When FeCoNi in P3m1 is calculated with PW91, the magnetic moment is 1.54 Bohr magnetons per atom. Experiment gives Fe0.333Co0.333Ni0.333 (alloy, Fm-3m) a saturation moment per atom of 1.702 μB (5 K, SQUID magnetometry). When Ir is calculated with PBE, the volume per atom is 14.5 Å3/atom. In the lab, it shows a volume of 14.15 Å³/atom (diffraction). When Co8RuPd in P2/c ((2+2) SL) is calculated with MACE-MPA-0 (machine-learned potential), the formation enthalpy is 0.11 eV per atom. We ran PBEsol on Zn2CdMgTe4 in P3m1 ((1+1) SL) and found that its mh* (harmonic average over directions) is 0.257 m_0. When a sheet of CdBr2 is calculated with rev-vdW-DF2, the ionization potential is 7.37 eV. When Sc2PBi in R-3m is calculated with PBE, the DOS near EF (about ±0.4 eV) is 0.489 states/eV per atom. When GaAlSb2 in C222 is calculated with r²SCAN, the formation enthalpy is 0.08 eV per atom. When a two-dimensional (2D) nanosheet of BiSbSeTe2 (2L, parallel, top-layer Te over bottom-layer Se) is calculated with PBE+D3(BJ), the calculated band-gap energy is 0.42 eV. We ran PBE+D3(BJ) on SiGeS4 in Pbcm ((2+2) SL) and found that its volume per atom is 24.6 Å3/atom. When cubic NbKO3 is calculated with LDA, the volume per atom is 12.3 Å3/atom. When NbKO3 (P4mm) is measured, the volume is 12.98 Å³/atom (diffraction). When Bi3Th in Pm-3m is calculated with r²SCAN, the DOS near EF (about ±0.4 eV) is 0.481 states/eV per atom. When LuSbPNF2 in Pm ((2+2) SL) is calculated with PBE, the average nearest-neighbor distance around N (CN = 2) is 2.124 angstrom and the average nearest-neighbor distance around P (CN = 2) is 2.491 angstrom. When Nb2AsP in Pmm2 (1 + 1 superlattice) is calculated with MACE-MPA-0 (machine-learned potential), the bulk modulus B0 is 192 GPa. When NaAsSe2 in Cm is calculated with PET-OMAD-S (machine-learned potential), the volume per atom is 24.1 Å3/atom. In experiments on NaAsSe2 (Pc), the volume is 25.47 Å³/atom (100 K, diffraction). When Nb6GaSb in Pm-3 (1 + 1 superlattice) is calculated with PBE, the volume per atom is 18.0 Å3/atom. We ran r²SCAN on a two-dimensional (2D) nanosheet of SnS2 (bilayer, one layer rotated by 180°, S over deeper-lying S) and found that its ionization potential is 7.02 eV. When a two-dimensional (2D) nanosheet of MoTe2 is calculated with r2SCAN+rVV10, the ionization potential is 5.01 eV. When Ru2ZnGe in P4/mmm is calculated with optB88-vdW, the DOS near EF (about ±0.4 eV) is 0.965 states/eV per atom. We ran r²SCAN on a sheet of BiSbSe3 (two layers, parallel, Se over Se) (remark: doubtful) and found that its electron affinity is 4.96 eV. We ran PBE on PtPdGeSi in Pm ((1+1) SL) and found that its volume per atom is 16.0 Å3/atom. We ran PBEsol on IrAlCu2Ni2Mo2 in Pmmm ((2+2) SL) and found that its density ρ is 10.60 g/cm³, its average nearest-neighbour interatomic distance is 2.604 angstrom, its a-axis length is 3.651 angstrom, its unit-cell parameter b is 3.714 angstrom, its c is 15.16 angstrom and its average nearest-neighbor distance around Al (CN = 12) is 2.638 angstrom. When YLaCF in P3m1 ((3+3) SL) is calculated with optB88-vdW, the volume per atom is 18.0 Å3/atom. We ran LDA on a two-dimensional (2D) nanosheet of PtSe2 and found that its formation enthalpy is -0.33 eV per atom. When Co2Rh2Ru2TiTa in Pmmm ((2+2) SL) is calculated with PBE, the volume per atom is 13.7 Å3/atom. When Ni2RuPdGe2Si2 in Pm ((2+2) SL) is calculated with LDA, the volume per atom is 13.2 Å3/atom. We ran PW91 on Y2Al2SiGe in Amm2 (1 + 1 superlattice) (remark: doubtful: it includes the strain energy of another functional's geometry) and found that its formation enthalpy is -0.66 eV per atom. We ran LDA on a two-dimensional (2D) nanosheet of NbS2 (bilayer, one layer rotated by 180°, S directly above Nb) and found that its DOS near EF (about ±0.2 eV) is 0.841 states/eV per atom. When a two-dimensional (2D) nanosheet of ScSbTe3 (2L, parallel, top-layer Te over bottom-layer Sb) is calculated with LDA (remark: doubtful), the ionization potential is 3.60 eV. When Sn2ZrHfO8 in P-1 ((1+1) SL) is calculated with r²SCAN, the average nearest-neighbor distance around Zr (CN = 6) is 2.104 angstrom. We ran PBEsol on Bi2AlGa in P3m1 and found that its formation enthalpy is 0.09 eV per atom. When PbCdCs2F6 in Fm-3m ((1+1) SL) is calculated with PW91 (remark: doubtful: it includes the strain energy of another functional's geometry), the formation enthalpy is -2.50 eV per atom. We ran PBE on Cd3MgS4 in P-43m and found that its mh* (harmonic average over directions) is 0.413 m_0.